Calculated properties

cubic Cu4 Li1 Zr1 [#216]
functional: r2SCAN
remark: without LO-TO splitting
highest phonon wavenumber at q = 0 (without LO–TO splitting): 356 cm⁻¹

In2Al2Sb3As [R3m]
functional: MS0
ΔE_f: -0.23 eV atom⁻¹

orthorhombic Mo3 Ti1 [#71]
functional: HSE06
electronic DOS in a window of about ±0.2 eV centered on the Fermi energy: 0.498 states/eV per atom
average electron speed at the Fermi level: 5.692 10⁵ m/s

orthorhombic Au3 Ga1 La2 [#25]
functional: PBEsol
cell volume per atom: 22.9 Å^3/atom

orthorhombic Al2 Ge1 O4 [#40]
functional: PBEsol
bulk modulus: 51 GPa

SrCu2 [Fd-3m]
functional: PBEsol
cell volume per atom: 18.6 Å^3/atom

rhombohedral Au1 Br1 Ca2 O2 [#166]
functional: r2SCAN
remark: doubtful
direction-averaged hole mass m_h (harmonic mean): 7.329 mₑ

rhombohedral Al1 Pt1 Sr2 [#160], +2% axial strain along [11-20] at fixed cross-section
functional: MACE-MPA-0 (machine-learned potential)
lowest optical-branch frequency at the BZ center (negative for an imaginary mode): 74.00 cm⁻¹

triclinic scandium dioxide (ScO2) [#2]
functional: MS-B86bl
electronic DOS in a window of about ±0.2 eV centered on the Fermi energy: 0.318 states/eV per atom

BaInGa3 [I-4m2], +2% biaxial strain in the (001) plane
functional: rev-vdW-DF2
theoretical bandgap: 0.00 eV

tetragonal Al7 Ca2 Cu1 [#99]
functional: r2SCAN
electron-phonon resistivity at 300 K: 13.2 uOhm cm

cubic Cs3 F1 O4 S1 [#215]
functional: HSE06
lowest optical-branch frequency at the BZ center (negative for an imaginary mode): 14.75 cm⁻¹

rhombohedral Ba2 Cu1 Ir1 [#160]
functional: HSE03+SOC
electronic DOS in a window of about ±0.2 eV centered on the Fermi energy: 0.474 states/eV per atom

MoSi2-type Ti2Pd [I4/mmm], -1.5% biaxial strain in the (100) plane
functional: r²SCAN+D3(BJ)
cell volume per atom: 15.4 Å^3/atom
expt.: unstrained Ti2Pd (I4/mmm): volume 16.00 Å³/atom (diffraction)

tetragonal Cl2 I2 Mg1 Rb2 [#139]
functional: r2SCAN
ΔE_f: -1.85 eV atom⁻¹

tetragonal La1 Ni2 P2 [#139], pressure: 2.5 GPa
functional: HSE06
electronic DOS in a window of about ±0.2 eV centered on the Fermi energy: 0.270 states/eV per atom

MgY2Zn [Fm-3m]
functional: r2SCAN
ΔE_f: -0.22 eV atom⁻¹

cubic Cu1 Ni1 Te1 [#216], pressure: 20 GPa
functional: TM
electronic DOS in a window of about ±0.2 eV centered on the Fermi energy: 0.406 states/eV per atom
average electron speed at the Fermi level: 7.407 10⁵ m/s

HfCuGe [P-6m2], on the lattice of HfCuSn
functional: PBEsol
phonon resistivity ρ_ph perpendicular to c at room temperature: 127.0 uOhm cm
phonon-limited resistivity along the c axis at room temperature: 106.5 uOhm cm
electron-phonon coupling parameter: 0.551
electron mean free path λ (300 K): 2.645 nm

tetragonal Cs1 Li1 Mn1 Te2 [#119]
functional: SevenNet-0 (machine-learned potential)
remark: not the ground state
lowest optical-branch frequency at the BZ center (negative for an imaginary mode): 32.73 cm⁻¹

cubic Cs1 F3 Ta1 [#221]
functional: PBEsol+SOC
remark: doubtful: a missing or small moment may come from starting with too little spin, or none
theoretical bandgap: 0.00 eV

ε-titanium monoxide
functional: HISS
theoretical bandgap: 0.00 eV

Pb2Si [P3m1]
functional: PBEsol
elastic stiffness coefficient c33: 67.30 GPa
elastic stiffness coefficient c44: 13.82 GPa
Voigt-Reuss-Hill Poisson ratio ν_VRH: 0.333
longitudinal acoustic velocity (polycrystalline average): 2.837 km s⁻¹
transverse wave speed c_T in a polycrystalline solid: 1.420 km s⁻¹
Debye characteristic temperature from elastic data: 147.7 K

monoclinic Cl1 Cs1 Na1 O2 [#8]
functional: SOGGA
ΔE_f: -1.16 eV atom⁻¹

trigonal S1 Se5 Zr3 [#156], -1% isotropic strain within the (0001) plane
functional: r²SCAN+D3(BJ)
unit-cell edge length a: 3.731 angstrom
unit-cell edge length c: 18.43 angstrom
ρ: 5.236 g/cm³
mean distance to the closest neighbouring atom: 2.653 angstrom
minimum first-shell distance around Zr: 2.561 angstrom
maximum first-shell bond length around zirconium: 2.692 angstrom

hexagonal iridium monoboride (IrB) [#187]
functional: LDA
theoretical bandgap: 0.00 eV

YScO3 [P63/mmc]
functional: PBEsol
lowest optical-branch frequency at the BZ center (negative for an imaginary mode): 89.64 cm⁻¹
mean clamped-ion dielectric constant: 4.304
directionally averaged long-wavelength refractive index: 2.075
double refraction (n_e − n_o): 0.021

orthorhombic C3 F3 La2 O9 Y1 [#38]
functional: r²SCANh
remark: doubtful: the step to a band edge, which was taken from another method's bands, may not hold here
theoretical bandgap: 6.31 eV

Cs3RbAu2P2 [Pm], -1.5% biaxial strain in the (001) plane
functional: r2SCAN
remark: doubtful
static relative permittivity: 12.8

orthorhombic Hf1 Na2 Rb2 S4 [#21]
functional: AM05
remark: doubtful: it includes the strain energy of another functional's geometry
ΔE_f: -1.25 eV atom⁻¹

YCuIn [P-62m]
functional: PET-MAD-S 1.6 (machine-learned potential)
cell volume per atom: 21.0 Å^3/atom

Cs2LiGaF6 [Fm-3m]
functional: r2SCAN
cell volume per atom: 15.6 Å^3/atom
expt.: Cs2LiGaF6 (P-3m1): volume 17.20 Å³/atom (diffraction)